We ran DFT-HSE06 on rhombohedral NaInS$_{2}$ (space group R$\bar{3}$m) and found that its calculated smallest valence-to-conduction band separation at the same k-point is 3.02 eV.

When cubic Laves phase GdAl$_{2}$ is calculated with DFT-r2SCAN, the 1/α at 30.4 nm (TDDFT) is 26.2 nm, the 1/α at 58.4 nm (TDDFT) is 41.8 nm, the reflectivity at 30.4 nm (TDDFT) is 0.73 % and the reflectivity at 58.4 nm (TDDFT) is 0.64 %.

When tetragonal Ag$_{3}$Te$_{2}$ (space group P$\bar{4}$2$_{1}$m) is calculated with DFT-HSE06, the magnetic moment per atom is 0.00 μB/atom.

We ran DFT-r2SCAN on ZnBe2Te3 (space group Imm2) and found that its formation enthalpy is -0.49 eV/atom.

We ran G0W0 with spin-orbit coupling on monoclinic Mg$_{2}$Sn$_{2}$As$_{3}$P (space group C2) and found that its calculated bandgap is 1.62 eV.

We ran DFT-r2SCAN on K2Zn2O3 (space group P21/c) and found that its V/N is 14.8 Å3/atom.

When monoclinic SrSiN$_{2}$ (space group P2$_{1}$/c) is calculated with DFT-r2SCAN, the κ$_{L}$ along a at 300 K (BTE, r2SCAN) is 3.60 W/m·K, the κ$_{L}$ along b at 300 K (r2SCAN, phonon BTE) is 4.49 W/m·K, the lattice contribution to the c-axis thermal conductivity at 300 K from Boltzmann transport theory at the r2SCAN level is 5.38 W/m·K, the Λ$_{50}$ at 300 K (phonon BTE, r2SCAN) is 5.9 nm, the direction-averaged phonon thermal conductivity of the isotopically pure crystal at 300 K from the Boltzmann transport equation with r2SCAN is 4.33 W/m·K and the Γ$_{4ph}$/Γ$_{total}$ of heat-carrying phonons at 300 K (r2SCAN, BTE) is 8.7 %.

When tetragonal W$_{5}$Si$_{3}$ (110) (space group I4/mcm) is calculated with DFT-r2SCAN, the surface energy is 2.35 J m⁻².

When orthorhombic W$_{2}$Mo$_{3}$Si$_{3}$ (space group Ibam) is calculated with DFT-r2SCAN, the formation enthalpy is -0.30 eV/atom.

When rhombohedral HgGa$_{4}$As$_{4}$Se (space group R3m) is calculated with DFT-HSE06, the calculated smallest valence-to-conduction band separation at the same k-point is 0.87 eV, the density is 5.93 g/cc and the formation energy with respect to competing phases is 7 meV per atom.

When defect chalcopyrite CoGa$_{2}$S$_{4}$ is calculated with DFT-r2SCAN, the formation enthalpy is -0.74 eV/atom.

We ran r²SCAN+D4 on rhombohedral GaTe (space group R3m) and found that its density is 5.35 g/cc and its formation energy with respect to competing phases is -85 meV per atom. When GaTe (monoclinic, C2/m) is measured, the density is 5.44 g/cm³.

We ran G0W0@r²SCAN (with r²SCAN's spin-orbit coupling added) on monoclinic Cs$_{4}$Re$_{6}$S$_{13}$ (space group C2/c) and found that its calculated direct bandgap E$_{g}$,dir (G0W0 with SOC) is 2.52 eV and its calculated ΔE$_{g}$ (direct minus fundamental, SOC-corrected G0W0) is 0.00 eV.

We ran DFT-r2SCAN on orthorhombic La$_{2}$Pd$_{3}$Si (111) (space group Pmm2) and found that its surface energy is 0.96 J m⁻².

We ran DFT-r2SCAN on PdAuO2 (space group C2/m) (no spin) and found that its density is 10.23 g/cc, its cohesion energy is 3.61 eV/atom and its electronic DOS g(E$_{F}$) is 0.573 per eV per atom.

When tetragonal MnAu$_{4}$ (231) (space group I4/m) is calculated with DFT-r2SCAN, the E$_{vac}$ − E$_{F}$ is 4.83 eV.

We ran DFT-r2SCAN on tetragonal Na$_{3}$PS$_{4}$ (space group P$\bar{4}$2$_{1}$c) and found that its magnetic moment per atom is 0.00 μB/atom.

We ran r²SCAN, from the optical spectrum on tetragonal Cr$_{3}$MnGa$_{2}$ (space group P4mm) and found that its intraband plasma frequency is 2.89 eV.

We ran DFT-r2SCAN on NiRhSn4 (space group P4/mmm) and found that its V/N is 20.6 Å3/atom.

When ScInS3 (space group I41/amd) (temperature: 300, grain: 50, mass of: In, mass: 45.0) is calculated with Boltzmann equation in r²SCAN, with In's mass set to 45, the Tr(κ$_{ph}$)/3 at T = 300 K from the phonon Boltzmann equation at the r2SCAN level, with one atomic species assigned a different mass is 4.35 W/m·K, the r2SCAN Boltzmann-transport lattice thermal conductivity κ$_{l}$ along the best-conducting direction at 300 K after mass substitution on one element is 4.52 W/m·K, the smallest principal component of the lattice thermal conductivity tensor at 300 K from the Boltzmann transport equation with r²SCAN and a modified mass for one element is 4.00 W/m·K, the r2SCAN-BTE phonon thermal conductivity anisotropy factor (highest/lowest direction) at 300 K after changing the atomic mass of one element is 1.13, the r2SCAN BTE isotope-pure κ$_{ph}$ at T = 300 K, averaged over directions, with one element assigned a different mass is 4.36 W/m·K and the average phonon linewidth-to-frequency ratio at 300 K from the r2SCAN Boltzmann transport equation with the mass of one element modified is 1.96 %.

When Li2YSi2 (space group I4/mmm) is calculated with r²SCAN+rVV10, from the optical spectrum, the intraband plasma frequency is 3.88 eV.

When orthorhombic BeHfTe (space group Cmcm) is calculated with Ziman's formula (on r²SCAN's electron-phonon coupling, with PBEsol's spin-orbit correction), the phonon-limited TCR at 300 K (r2SCAN, including any SOC correction) is 0.383 % per K.

When tetragonal FeB (space group I4$_{1}$/amd) is calculated with phonons alone in PBEsol, with the spins held in order, at 300 K, the electron MFP for e-ph scattering ℓ$_{e}$-ph(300 K) is 10.7 nm and the intrinsic (phonon-limited) resistivity ρ at 300 K is 25.57 μΩ-cm. Experimentally, FeB (Pnma) has a resistivity of 80 μΩ cm (293 K).

We ran DFT-HSE06 on orthorhombic ZnGaON (space group Pmc2$_{1}$) and found that its HSE06 conduction-band complexity factor is 1, its HSE06 electron effective mass along the lightest direction is 0.21 m0, its HSE06 conduction-band effective mass in the heavy-mass direction is 0.22 m0, its minimum same-k energy spacing from the lowest conduction band to the next near the conduction band minimum in HSE06 is 2.75 eV, its assured electron Fermi-surface complexity factor N$_{v}$*K* at the HSE06 level is 1 and its assured electron density-of-states effective mass (HSE06) is 0.21 m0.

We ran r²SCAN, from the Fermi surface on orthorhombic Sc$_{2}$GeAs (space group Cmcm) and found that its mean free-carrier plasma frequency ω$_{pl}$ is 2.91 eV.

When Ga4GeSb2Se (space group I-4) (temperature: 300) is calculated with Boltzmann equation in r²SCAN+rVV10, the r2SCAN BTE lattice thermal conductivity at 300 K, averaged over x, y and z is 10.55 W/m·K, the lattice thermal conductivity along the least conductive direction at 300 K (BTE, r2SCAN) is 9.47 W/m·K, the κ$_{L}$,max/κ$_{L}$,min at 300 K (r2SCAN, BTE) is 1.17 and the r2SCAN+vdW average phonon linewidth-to-frequency ratio at 300 K is 0.9 %.

When hexagonal Mn$_{3}$Ni (space group P6$_{3}$/mmc) is calculated with DFT-r2SCAN, the maximum magnetic moment on an individual atom is 3.70 μB, the saturation magnetisation μ_0M_s is 0.80 T, the magnitude of the spin polarization at the Fermi level is 39 % and the energy gain of the FM state over the most stable alternative spin configuration is -199 meV per magnetic atom.

We ran DFT-HSE06 on monoclinic Ag$_{6}$Si$_{2}$O$_{7}$ (space group P2/c) and found that its V/N is 14.0 Å3/atom. In the lab, it shows a volume of 13.57 Å³/atom (diffraction).

We ran MPB, on r²SCAN+rVV10 with the gap of HSE06 on behierite (TaBO$_{4}$) and found that its minimum center-to-center spacing of two waveguides at a wavelength of 450 nm is 699 nm.

We ran r²SCANh, of the electrons alone, at long wavelengths on rhombohedral Zn$_{3}$BeS$_{4}$ (space group R3m) and found that its n$_{max}$ − n$_{min}$ is 0.007 and its refractive index is 2.259.

When MgZn4Te5 (space group P3m1) is calculated with DFT-r2SCAN, the V/N is 29.6 Å3/atom.

When trigonal BaSr$_{2}$O$_{3}$ (space group P$\bar{3}$m1) is calculated with PBE0, of the electrons alone, at long wavelengths, the n$_{max}$ − n$_{min}$ is 0.002 and the refractive index is 1.866.